Compound, Space group, System, Functional, Result, experimental value
alpha-cristobalite O₂Si, "P4₃2₁2, no. 96", "B substitutional on Si, 25% B doping", PBEsol, a-axis lattice constant 4.841 Å; average of the 4 shortest interatomic distances from the doping site 1.458 Å; volume change per atom -12.40 %, -
6H-I₂Pb, -, "Se substitutional on I (site 3 of 6), sublattice concentration 1/24", r²SCAN+rVV10, a-axis lattice constant 4.517 Å; c lattice constant 21.24 Å; average of the 3 shortest interatomic distances from the doping site 2.910 Å; volume change per atom -1.661 %, -
rock-salt BaO, Fm-3m, "La substituting for Ba, 1 in 16", PBE, a-axis lattice constant 5.540 Å; average of the 6 shortest interatomic distances from the doping site 2.528 Å; volume change per atom -1.706 %, -
BaCd₂Sb₂, "P3̄m1, no. 164", -, PBE, a-axis lattice constant 4.861 Å; c lattice constant 8.130 Å, "a = 4.77, c = 8.08 Å (single crystal, single-crystal X-ray diffraction)"